With r2SCAN+rVV10, we obtain for orthorhombic lutetium rhodium germanide LuRhGe (Pnma, no. 62) a formation energy of -1.06 eV/atom.
Calculations on monoclinic osmium germanide OsGe2 (C2/m, no. 12) with DFT-r2SCAN yield a volume of 15.7 Å³/atom.
With DFT-r2SCAN, we obtain for monoclinic hafnium zirconium oxide Hf2Zr2O (C2/m, no. 12) a volume of 18.7 Å³/atom.
With r2SCAN+rVV10, we obtain for tetragonal As3O2S3 (I4/mmm, no. 139) a net magnetic moment of 0.00 μB/atom.
With DFT-r2SCAN, we obtain for orthorhombic sodium silver selenide Na3AgSe2 (Ibam, no. 72) a shear modulus of 12 GPa and a Young's modulus of 31 GPa.
With r2SCAN+rVV10, we obtain for orthorhombic Cu2SiTe2Se (Imm2, no. 44) a formation energy of -0.14 eV/atom.
Calculations on cubic Al32PN31 (P-43m, no. 215) with DFT-r2SCAN yield a formation energy of -1.54 eV/atom.
Calculations on cubic Sc31ZrAg32 intermetallic (Im-3m, no. 229) with DFT-r2SCAN yield a formation energy of -0.26 eV/atom.
With DFT-r2SCAN, we obtain for Eu3Au (Pnma) a formation energy of -0.49 eV/atom.
With DFT-r2SCAN, we obtain for the (112) surface of Fe3Ni (Cmmm) a work function of 4.85 eV.
With the study of a defect (r2SCAN, along one configuration coordinate), we obtain for silver-site copper in tetragonal AgInS2 a width of the defect's emission band at half its height, at 300 K of 0.22 eV and a defect's Huang-Rhys factor of 7.9.
With RPBE, we obtain for the orthorhombic Nb4SiTe4 (210) surface (Pbam, no. 55) an adsorption energy of H by RPBE of 0.85 eV, an adsorption energy of N by RPBE of 1.49 eV and an adsorption energy of H less that of N by RPBE of -0.64 eV.
With evGW0, we obtain for In3GaO6 (Ia-3) a calculated band gap of 3.29 eV.
With r2SCAN+U, we obtain for monoclinic CaFe3Si4O12 (C2, no. 5) a largest atomic moment of 3.51 μB, a magnetisation of 0.00 T and a lead of parallel spins over the best other order of -1 meV per magnetic atom.
With DFT-r2SCAN, we obtain for orthorhombic hafnium cobalt germanide HfCoGe (Pnma, no. 62) a largest atomic moment of 1.01 μB, a magnetisation of 0.24 T, a size of the spin polarisation at Fermi level of 16 % and a lead of parallel spins over the best other order of 7 meV per magnetic atom.
With DFT-HSE06, we obtain for tetragonal Sr8BeMn3Ge8O4S24 (I-4, no. 82) a calculated band gap with spin-orbit coupling of 3.36 eV.
With r2SCAN+U, we obtain for zinc blende SrO a formation energy of -2.84 eV/atom. Measurements on SrO (Fm-3m) find a formation enthalpy of -592 kJ/mol, or -3.068 eV/atom (298 K, Kubaschewski thermochemical tables).
With DFT-HSE06, we obtain for orthorhombic zirconium platinum carbide Zr3PtC (Cmcm, no. 63) a formation energy of -0.97 eV/atom.
Calculations on orthorhombic beryllium aluminum oxide BeAl2O4 (Pnma, no. 62) with r2SCAN+rVV10 yield a bulk modulus of 239 GPa. When it is measured, the bulk modulus is 240 GPa (single crystal, aggregate average of measured single-crystal elastic constants).
Calculations on the (30-1) surface of Sc3ZrO6 (P21/m) with r2SCAN+rVV10 yield a work function of 3.37 eV.
Calculations on orthorhombic palladium telluride Pd2Te (Pnma, no. 62) with DFT-r2SCAN yield a density of 9.88 g/cm³, an energy above competing phases of 66 meV/atom, a cohesive energy of 3.77 eV/atom and a states at Fermi level of 0.53 per eV per atom.
With r2SCAN0, we obtain for cubic magnesium manganese oxide Mg31MnO32 (Pm-3m, no. 221) a volume of 9.2 Å³/atom.
Calculations on the (10-13) surface plane of hexagonal Th2Mg3Cd intermetallic (P63/mmc, no. 194) with r2SCAN+rVV10 yield a work function of 3.57 eV.
With r2SCAN+rVV10, we obtain for the rhombohedral molybdenum nitride Mo3N2 (01-12) surface (R-3m, no. 166) a work function of 4.43 eV.